CrLiK2Br6 in #164 | r2SCAN+rVV10 | maximum on-site magnetic moment 2.84 Bohr magnetons | μ_0M_s 0.00 T | energy of the lowest non-ferromagnetic order relative to the ferromagnetic state -3 meV per magnetic atom
InLa2Te4 in #122 | r2SCAN+rVV10 | mass density 6.61 g/cm³ | decomposition energy (negative if stable) 108 meV per atom | E_coh per atom 4.38 eV per atom | N(EF) 0.28 per eV per atom
CoMn3Te4 in I-42m | r2SCAN+rVV10 | ΔEf -0.38 eV per atom
MoNCl3 in #2 | r2SCAN+rVV10 | atomic volume 24.5 Å³ per atom; vs expt.: volume = 24.49 Å³/atom (diffraction)
Hf5Si3 in #193, compare: mixture | PBE | V_atom (PBE) 18.57 Å³ per atom | ΔEf (PBE) -0.739 eV per atom; vs expt.: formation enthalpy = -559 kJ/mol (298 K)
AgCoF5 in P-1 | r2SCAN+U | atomic volume 13.6 Å³ per atom; vs expt.: AgCoF5 (C2/c): volume = 13.41 Å³/atom (293 K, diffraction)
Li2S in Pnma | r2SCANh | calculated direct band gap 5.35 eV | mass density 1.77 g/cm³; vs expt.: Li2S (Fm-3m): density = 1.66 g/cm³
InAg2BSe4 in #82 | r2SCANh | calculated direct band gap 1.68 eV | mass density 5.84 g/cm³ | decomposition energy (negative if stable) 29 meV per atom
HfFr2Cl6 in #139 | HSEsol | magnetic moment 0.00 Bohr magnetons per atom
MgAgF3 in #148 | HSE06 | calculated band gap 3.98 eV
MoMgBa2O6 in #164 | r2SCAN+U | ΔEf -2.67 eV per atom
ordered Ba0.5Sr0.5SiO3 in #15 | r2SCAN | ΔEf -3.16 eV per atom
Pd13Te5 in I4/m | r2SCAN | shear modulus μ 22 GPa | Young modulus 63 GPa
NpCuO4 in #14 | r2SCAN | calculated band gap 1.02 eV
HfRb2F6 in #164 | r2SCAN | r2SCAN-calculated ε_inf 2.17
Pd5In4 in P-3m1 | derived from the RPA on formation and cohesion (on PBEsol's orbitals) | RPA-calculated compound formation energy ΔEf per In -1.23 eV
Ir2HfAl in I4/mmm | r2SCAN | mass density 15.75 g/cm³ | decomposition energy (negative if stable) -22 meV per atom | E_coh per atom 7.12 eV per atom | N(EF) 0.18 per eV per atom
Li2Te in P63/mmc | an optimally tuned hybrid with spin-orbit coupling | calculated band gap 3.31 eV
Bi2Hg2Ba in #164 | r2SCAN | shear modulus μ 10 GPa | Young modulus 27 GPa
Fe3GeTe2 in #194 | r2SCAN+rVV10 | magnetic moment 1.16 Bohr magnetons per atom; vs expt.: saturation moment per atom = 0.7391 μB (2 K, vibrating-sample magnetometry)
ordered In0.75Al0.25N in #31 | r2SCAN | calculated direct band gap 0.97 eV
NiMgF6 in #148, compare: mixture | PBEsol against the same mixture | PBEsol decomposition energy ΔE_decomp (compound minus competing-phase mixture) -93 meV per atom
BeAlB in F-43m | r2SCAN | shear modulus μ 143 GPa | Young modulus 322 GPa
NaK5S3 in #119 | HSEsol | atomic volume 31.2 Å³ per atom
ThSrLi2O4 in #26 | HSE06 | calculated band gap 5.33 eV
Li2CuAuO4 in P-1 | r2SCAN | calculated band gap 0.49 eV
L12 SnPd3 in #221 | r2SCAN | mass density 11.35 g/cm³ | E_coh per atom 4.39 eV per atom | N(EF) 0.207 per eV per atom
LiFeO5As in #2 | r2SCAN+U | mass density 4.25 g/cm³ | decomposition energy (negative if stable) 92 meV per atom
AuSrP in #194 | HSE06 | mass density 7.55 g/cm³ | decomposition energy (negative if stable) -115 meV per atom
CdTlF3 in #156 | r2SCAN | ΔEf -2.18 eV per atom
KB3H3 in #225 | r2SCAN | atomic volume 12.1 Å³ per atom; vs expt.: volume = 12.33 Å³/atom (diffraction)
I6BrCl in P1 | r2SCAN+D4 | magnetic moment 0.00 Bohr magnetons per atom